Simulation summary

AsOF (P21) by DFT (LDA) => volume 15.1 Å3/atom
D022 vanadium trialuminide (I4/mmm) by WC => DOS within ~0.2 eV of E_F 0.249 states/eV per atom, mean magnitude of the group velocity on the Fermi surface 2.001 10⁵ m/s
ordered Ta0.25Nb0.75N (Cm) by DFT (r2SCAN) => volume 10.9 Å3/atom
C7H8O2S (P-1) by HSE06+D3 => volume 9.9 Å3/atom [expt.: volume 10.32 Å³/atom (293 K, diffraction)]